Calculated properties

1. YRu4Pb6 in I-42m, tetragonal: PET-OMat-S (machine-learned potential) shear modulus (Hill average) 44.52 GPa, Young's modulus (Hill average) 116.4 GPa, elastic constant C11 173.4 GPa, elastic constant C12 54.33 GPa, elastic constant C13 74.15 GPa, elastic constant C33 156.1 GPa
2. Na2PbSiSe4 in I-42m, tetragonal: vdW-DF-C09 calculated band gap 0.6 eV
3. selenium trioxide in P-421c, tetragonal: r²SCAN+D3(BJ) volume 15 Å³/atom [measured: volume = 15.32 Å³/atom (diffraction)]
4. MnRuBr6 in C2/m, monoclinic, under biaxial strain of -0.8% in the (010) plane: rev-vdW-DF2 magnetic moment 0.7 μB/atom
5. Ag3PSe4 in Pmn21, -0.8% biaxial strain in the (100) plane: DFT (PBEsol) electron effective mass 0.14 m_e
6. TaSn2S6 in R-3, rhombohedral: rVV10 (remark: without LO-TO splitting) highest zone-center phonon 338 cm-1
7. Fr3KBrCl3 in Amm2, orthorhombic: DFT (r2SCAN) formation energy -2.1 eV/atom
8. RuNb2Cr2N5 in Imm2: HSE12 magnetic moment 0.4 μB/atom